formula	space group	case	functional	result	observed
Li2BeGeO4	P21/c, No. 14	-	r²SCAN+rVV10	calculated electronic band gap 5.23 eV	-
La8Ni4Al4I3	P-6m2, No. 187	-	r2SCAN meta-GGA	average volume per atom 30.7 Å³ per atom	-
Ba2EuTaO6	Fm-3m, No. 225	-	r2SCAN meta-GGA	largest site-resolved magnetic moment 5.90 μ_B; magnetisation μ0M 0.45 T; energy advantage of parallel spin alignment over the best alternative arrangement 1 meV per magnetic atom	-
lutetium oxychloride	R-3m, No. 166	orbitals: Cl Lu O	r²SCAN+D4	share of Lu f at the bottom of a free layer's empty states 0.0 %; O s-projected share of the lowest unoccupied states of the isolated monolayer 0.0 %; O p contribution to the monolayer conduction band minimum 11 %	-
NaLi2Zn3P3	R3m, No. 160	-	r²SCAN+rVV10	average volume per atom 15.8 Å³ per atom	-
Chevrel-phase SrMo6S8	-	-	r2SCAN meta-GGA	formation energy -1.06 eV atom⁻¹	-
KSrAs	P4/nmm, No. 129	-	r²SCAN+rVV10	average volume per atom 37.4 Å³ per atom	-
lithium metaarsenate	C2/c, No. 15	-	r²SCAN+D4	average volume per atom 11.4 Å³ per atom	volume 11.80 Å³/atom (diffraction)